Computed values

| crystal | space group | system | method | result | measured |
|---|---|---|---|---|---|
| PdS2Br6 | P-1 | - | HSE06 | calculated lowest direct bandgap 2.223 eV | - |
| In4Ga2Se5S | P3m1 | 6 GPa | r2SCAN+D3(BJ) | calculated lowest direct bandgap 1.080 eV | - |
| Cd2HgSSe2 | Cmc21 | - | PBEsol | calculated lowest direct bandgap 0.184 eV | - |
| Cs4Ag2PAs | Amm2 | under biaxial strain of -1.6% in the (100) plane | r2SCAN | calculated lowest direct bandgap 1.263 eV | - |
| LaSc6AlN8 | C2/m | - | HSE06 | calculated lowest direct bandgap 0.441 eV | - |
| MgZn3W4S16 | C2 | - | HSE06 | calculated lowest direct bandgap 1.099 eV | - |
| ScPO4 (scandium phosphate) | P6222 | - | GW (G₀W₀@HSE06) | calculated lowest direct bandgap 8.192 eV | - |
| C13H16Ru | P-1 | 2 GPa | r2SCAN0 | calculated lowest direct bandgap 5.168 eV | - |
| LiInTe2 | I-42d | on the lattice of LiGaTe2 | GLLB-SC | calculated lowest direct bandgap 2.826 eV | unstrained LiInTe2 (tetragonal, I-42d): band gap = 1.5 eV (direct) |
| ZnGa2SnO6 | R3 | uniaxial ε_[11-20] = +3%, ε⊥ = 0 | LDA | calculated lowest direct bandgap 1.704 eV | - |
| C6H10Se6 | C2 | 6 GPa | evGW0@PBEsol | calculated lowest direct bandgap 2.104 eV | - |
| C6H16O14 | P-1 | under biaxial strain of -1% in the (001) plane | HSE06+D3(BJ) | calculated lowest direct bandgap 7.049 eV; hole conductivity effective mass (directional harmonic mean) 1.698 m₀ | - |
| 2H-barium nickelate | P63/mmc | under biaxial strain of -2% in the (11-20) plane | PBEsol | calculated lowest direct bandgap 1.042 eV | - |
| GeSe2 (germanium diselenide) | Fdd2 | under biaxial strain of +2.4% in the (100) plane | revM06 | calculated lowest direct bandgap 4.240 eV | unstrained GeSe2 (P21/c): band gap = 2.5 eV (crystalline) |
| cubic lanthanum aluminate | Pm-3m | - | revTPSS | calculated lowest direct bandgap 3.565 eV | LaAlO3 (perovskite, R-3c): band gap = 5.6 eV |
| CaBeP2Te3Se3 | P1 | - | M06-SX | calculated lowest direct bandgap 2.037 eV | - |
| Pb4H6Cl10Si4 | P-1 | - | HSE06+D3 | calculated lowest direct bandgap 3.203 eV | - |
| PbMg2Cl6 | P-31m | +3.38% shear strain between [1-100] and [11-20] | HSE06 | calculated lowest direct bandgap 5.261 eV; optical transition energy (median) 10.64 eV; E_strain 1.680 meV atom⁻¹; shear stress 0.569 GPa | - |
| C6H5FN2 | P-1 | 4 GPa | EV93 | calculated lowest direct bandgap 3.570 eV | - |
| Tl2SeCl4Br2 | I4/mmm | - | DSH | calculated lowest direct bandgap 3.921 eV | - |
| Sr2ZrSnO6 | C2/m | - | DSH | calculated lowest direct bandgap 7.248 eV | - |
| TlGeBiI6 | P312 | lattice parameters set to CsGeBiI6 values | HSE06 | calculated lowest direct bandgap 2.752 eV | - |
| rutile SnO2 | P42/mnm | - | LDA+SOC | calculated lowest direct bandgap 0.917 eV | band gap = 3.5 eV (n-type electrode) |
| NaTaO2 | P63/mmc | - | r2SCAN0 | calculated lowest direct bandgap 3.514 eV | - |
| Zr4Te3SeH4I4 | R3m | - | r2SCAN+rVV10 | calculated lowest direct bandgap 1.970 eV | - |
| Tl2GeClBr3 | Immm | - | HSE06 | calculated lowest direct bandgap 1.576 eV; optical transition energy (median) 5.467 eV | - |
| Ga5Al3Se5S3 | P3m1 | - | PBE0 | calculated lowest direct bandgap 3.030 eV | - |
| AgTaF6 | P42/mcm | - | rVV10 | calculated lowest direct bandgap 3.214 eV | - |
| Na2CO3 | P63/mmc | -1.5% biaxial strain in the (0001) plane | HSE06 | calculated lowest direct bandgap 4.954 eV; E_strain 2.379 meV atom⁻¹; mean in-plane stress (negative in compression) -2.091 GPa | - |
| ilmenite zinc metastannate | - | [11-20], [0001] shear strain component = +0.75% | vdW-DF-cx | calculated lowest direct bandgap 1.637 eV | unstrained ZnSnO3 (R-3): optical gap = 3.7 eV (at an unstated temperature, by optical absorption) |
| Ba2BiO3F | P4/nmm | - | PBE0 | calculated lowest direct bandgap 2.598 eV | - |
| CaGeSeO6 | P312 | - | HSE06 | calculated lowest direct bandgap 5.231 eV | - |